Calculated properties

Formula, Symmetry, Case, Theory, Remark, Highest phonon wavenumber at q = 0 (without LO–TO splitting) [cm^-1], experiment
Fr2NbSeCl5, #107, +3% axial strain along [001] at fixed cross-section, PBEsol, without LO-TO splitting, 332, -
CdPbGeO4, #26, -, PBEsol, without LO-TO splitting, 500, -
YRhPtPd, #47, -, HSE06, without LO-TO splitting, 200, -
CsBeBrCl2, #9, +2.4% [100] uniaxial strain, PBEsol, without LO-TO splitting, 593, -
BiSbOS2, #129, biaxially strained by +3% in the (001) plane, rVV10, without LO-TO splitting, 438, -
Ba2CdH6, #225, constrained to the Ba2MgH6 lattice, r2SCAN, without LO-TO splitting, 1250, -
ZrNi2As2, I4/mmm, -, r2SCAN, without LO-TO splitting, 274, -
Be2PN3, #36, -0.75% [001] uniaxial strain, PBEsol, without LO-TO splitting, 1016, -
NaIn2BiI6, #146, -, HISS, without LO-TO splitting, 124, -
Pt5Ga, #65, -, PBEsol, without LO-TO splitting, 193, -
TiNb2Mo3, #35, "(100) plane strained biaxially by +3.6%, remaining dimensions unchanged", PBEsol, without LO-TO splitting, 218, -
Mo3Rh, #225, -, PBEsol, without LO-TO splitting, 180, -
YRh2NiB, #123, -, HISS, without LO-TO splitting, 506, -
BaMgBiH, #129, -, r2SCAN, without LO-TO splitting, 742, -
Al3PAs2, P3m1, +1% uniaxial strain along [1-100], r2SCAN, without LO-TO splitting, 434, -
chalcopyrite copper aluminum disulfide, #122, "(110) plane strained biaxially by +3%, remaining dimensions unchanged", HSE06, without LO-TO splitting, 412, "unstrained CuAlS2 (I-42d): highest zone-centre phonon 446 cm⁻¹ (single crystal, 300 K, Raman scattering)"
Ta4GaZnC2, P-6m2, -, PBEsol, without LO-TO splitting, 698, -
SrPbSO6, P312, -, r2SCAN, without LO-TO splitting, 713, -
Mo4SiCN2, Pmm2, -, PBEsol, without LO-TO splitting, 573, -
LaScGe2O7, #5, -, PBEsol, without LO-TO splitting, 815, -
TiGaAs, #129, -, PET-OMat-S (machine-learned potential), without LO-TO splitting, 246, -
Li2CaI4, Cmmm, -, PBEsol, without LO-TO splitting, 269, -
Li4SSe, P4/mmm, -, PBEsol, without LO-TO splitting, 484, -
GaAl3N3As, #156, biaxially strained by -0.8% in the (0001) plane, PET-OMAD-S (machine-learned potential), without LO-TO splitting, 698, -
antimony selenide, #11, -, PBEsol, without LO-TO splitting, 211, "Sb2Se3 (Pnma): highest zone-centre phonon 213 cm⁻¹ (at 300 K, by Raman spectroscopy, on a single crystal)"
AgMn2GaTe4, I-42m, -, r2SCAN, without LO-TO splitting, 199, -
molybdenum trisulfide, #74, biaxially strained by +2% in the (001) plane, r2SCAN, without LO-TO splitting, 449, -
In3AsS3, #8, +4.5% [001] uniaxial strain, r2SCAN, without LO-TO splitting, 342, -
copper(I) tetraiodomercurate(II), #111, -, PET-OMAD-S (machine-learned potential), without LO-TO splitting, 151, -
Ag2AsS3, #44, -, r2SCAN, without LO-TO splitting, 354, -
CsRbScInO4, #10, -, SevenNet-0 (machine-learned potential), without LO-TO splitting, 467, -
Cd2Sn4Se5Te, P3m1, -, MACE-MPA-0 (machine-learned potential), without LO-TO splitting, 146, -